Calculated properties

## LiAl₇As₆Se₂ (Pmc2₁, orthorhombic)
r²SCAN+rVV10 results
shear modulus: 33 GPa
Young's modulus: 85 GPa

## MgIn₂SnAs₄ (I4̄2m, tetragonal)
r²SCAN+rVV10 results
density: 5.03 g/cm³
energy above competing phases: 0 meV/atom
cohesive energy: 3.23 eV/atom

## Ta7Nb12N20 (P63/mmc)
r²SCAN results
volume: 10.9 Å³/atom

## Al3BN4 (I-42m)
r²SCAN results
shear modulus: 159 GPa
Young's modulus: 391 GPa

## K₂CaSi₄O₁₀ (P1̄, triclinic)
r²SCAN+rVV10 results
mean surface energy of the equilibrium shape: 0.99 J/m²
share of the equilibrium shape on its main form of face: 24 %
flatness of the equilibrium shape: 1.38
elongation of the equilibrium shape: 1.13
sphericity of the equilibrium shape: 0.90
formation energy of a 5 nm particle: -2.874 eV per atom

## TlGaSe₂ (I4/mcm, tetragonal)
r²SCAN+rVV10 results
volume: 25.8 Å³/atom
experimental value: volume = 26.01 Å³/atom (diffraction)

## AsTe₂ (C2, monoclinic)
r²SCAN+rVV10 results
net magnetic moment: 0.00 μB/atom

## Sr₃Y₈CuF₃₂ (Cm, monoclinic)
r²SCAN0 results
volume: 13.4 Å³/atom